Simulation summary

When Cd3N2 (P-3m1) is calculated with HSE06 hybrid DFT, the average volume per atom is 15.1 Å3/atom.
When ordered Mg0.5Zn0.5Se0.5Te0.5 (R3m) ((0001) plane strained biaxially by -1.6%) is calculated with GGA-PBEsol, the average volume per atom is 26.7 Å3/atom.
When SrCuSb (P-6m2) is calculated with SCAN, the average volume per atom is 25.9 Å3/atom.
When PtAg2Cu3 (P2/m) is calculated with GGA-PBEsol, the average volume per atom is 13.7 Å3/atom.
We ran PET-MAD-S 1.6 (machine-learned potential) on MgCdSc8Zr2 (I4/mmm) and found that its average volume per atom is 24.0 Å3/atom.
When CaAu2Te2 (P-3m1) is calculated with rev-vdW-DF2, the average volume per atom is 28.3 Å3/atom.
We ran GGA-PBEsol on V5Al (Cmmm) and found that its average volume per atom is 13.3 Å3/atom.
When In8SnPb (C2/m) ((010) plane strained biaxially by -2.4%) is calculated with HSE12s, the average volume per atom is 27.0 Å3/atom.
When ZnTa2Se6 (P4_2/mnm) is calculated with GGA-PBEsol, the average volume per atom is 22.8 Å3/atom.
When Sr4NiPtCu2P4 (Imm2) ((001) plane strained biaxially by -2%) is calculated with r2SCAN meta-GGA, the average volume per atom is 20.2 Å3/atom.
When Sc2CuGa3 (Pmm2) is calculated with r2SCAN meta-GGA, the average volume per atom is 17.0 Å3/atom.
We ran HSE06 hybrid DFT on K2Na2OSe (P4mm) and found that its average volume per atom is 22.6 Å3/atom.
We ran OFR2 on ordered LiIn0.5Ga0.5Te2 (I-42m) and found that its average volume per atom is 30.3 Å3/atom.
We ran r2SCAN+SOC on Fr2CaZnI6 (P-3m1) and found that its average volume per atom is 44.1 Å3/atom.
We ran DFT-LDA on Ca2MgN2 (C2/m) and found that its average volume per atom is 16.6 Å3/atom.
We ran WC on ordered Mg0.5Zn0.5Se (P-4m2) (under an applied pressure of 3 GPa) and found that its average volume per atom is 23.1 Å3/atom.
When Ti6RhTe2 (P-62m) is calculated with r2SCAN meta-GGA, the average volume per atom is 17.8 Å3/atom.
We ran SCAN on CaPtSiGe2 (I4mm) ((110) plane strained biaxially by -1.2%) and found that its average volume per atom is 18.5 Å3/atom.
When NiAs-type NbS is calculated with HISS, the average volume per atom is 15.2 Å3/atom. In experiments on it, the volume is 15.42 Å³/atom (diffraction).
We ran optPBE-vdW on Hg3STeSe (P2_1) and found that its average volume per atom is 31.9 Å3/atom.
We ran PET-MAD-S 1.6 (machine-learned potential) on ordered PbS0.2Se0.2Te0.6 (R3m) and found that its average volume per atom is 32.3 Å3/atom.
When ordered Sn0.2Si0.8 (R-3m) is calculated with GGA-PBEsol, the average volume per atom is 22.6 Å3/atom.
We ran AM05 on BaRhGeSi2 (I4mm) and found that its average volume per atom is 19.5 Å3/atom.
We ran DFT-LDA on rock-salt LiF ((110) plane strained biaxially by +0.8%) and found that its average volume per atom is 7.8 Å3/atom. Measurements on unstrained LiF (Fm-3m) find a volume of 8.17 Å³/atom (diffraction).